Simulation summary

r2SCAN+rVV10 gives AtH2Na3 (space group I4/mmm, tetragonal) (ε_biax = +1% in the (001) plane) an atomic volume of 20.9 Å³ per atom.

PET-OMat-S+D3(BJ) (machine-learned potential) gives ordered MgSb1.5As0.5 (space group C2, monoclinic) (remark: doubtful: it relaxed to a cell whose proportions differ from the given one's by over 8%) an atomic volume of 27.3 Å³ per atom.

r²SCAN predicts that Al4NbTi (space group F-43m, cubic) has an atomic volume of 15.8 Å³ per atom.

LDA gives AgNNi3 (space group Pm-3m, cubic) (ε_biax = -3% in the (001) plane) an atomic volume of 10.1 Å³ per atom.

PET-MAD-S 1.6 (machine-learned potential) gives CsK3H3Br (space group Pmmm) an atomic volume of 29.3 Å³ per atom.

AM05 gives ordered Sr2Si0.5Ge0.5O4 (space group F222, orthorhombic) an atomic volume of 15.6 Å³ per atom.

PET-MAD-S 1.6 (machine-learned potential) gives CaSe4TeZn4 (space group Imm2, orthorhombic) an atomic volume of 26.1 Å³ per atom.

BLYP gives Ca3BAsO3 (space group P63/mmc) an atomic volume of 17.8 Å³ per atom.

HISS gives GeHf2 (space group I4/mcm, tetragonal) an atomic volume of 19.2 Å³ per atom.

rigid-ion Morse (force field) predicts that Ba2CaO3 (space group Immm, orthorhombic) has an atomic volume of 18.2 Å³ per atom.

r2SCAN+D3(BJ)-ATM gives Br6KNaTe (space group P312, trigonal) an atomic volume of 35.3 Å³ per atom.

PET-MAD-S 1.6 (machine-learned potential) predicts that CaGeSe4Zn (space group I-4, tetragonal) has an atomic volume of 27.9 Å³ per atom.

SevenNet-0 (machine-learned potential) predicts that Cu2Nb3 (space group I4/mmm, tetragonal) (remark: doubtful: it relaxed to a cell whose proportions differ from the given one's by over 8%) has an atomic volume of 16.0 Å³ per atom.

LDA predicts that MoTi2 (space group I4/mmm, tetragonal) has an atomic volume of 15.4 Å³ per atom.

r²SCAN predicts that IrPt5 (space group P2/m, monoclinic) has an atomic volume of 15.1 Å³ per atom.

PET-MAD-S 1.6 (machine-learned potential) gives Ba2H2O2ClBr (space group P3m1) an atomic volume of 22.9 Å³ per atom.

SevenNet-l3i5 (machine-learned potential) gives ordered Sr0.75Ca0.25RhSn (space group I4mm, tetragonal) an atomic volume of 27.0 Å³ per atom.

r²SCAN predicts that cubic mercury(II) telluride (space group F-43m, cubic) has an atomic volume of 35.5 Å³ per atom. Experiment gives it a volume of 33.50 Å³/atom (diffraction).

GGA-PBEsol predicts that V2Co3 (space group Immm) (at 12 GPa) has an atomic volume of 10.5 Å³ per atom.

OFR2 gives cristobalite-type germanium(IV) oxide (space group P41212, tetragonal) an atomic volume of 14.0 Å³ per atom. In the lab, GeO2 (P42/mnm) shows a volume of 9.26 Å³/atom (diffraction).

r2SCAN+D3(BJ) predicts that MgO6SnY2 (space group R-3, rhombohedral) has an atomic volume of 12.3 Å³ per atom.

r²SCAN gives ordered SrZn1.5Hg0.5Al2 (space group Amm2, orthorhombic) an atomic volume of 21.1 Å³ per atom.

GGA-PBEsol gives WMoRu3Rh3 (space group Amm2) an atomic volume of 13.8 Å³ per atom.

PET-OMat-S (machine-learned potential) predicts that ordered AlP0.5Sb0.5 (space group P3m1, trigonal) (uniaxial strain ε = -1.5% along [11-20]) has an atomic volume of 25.0 Å³ per atom.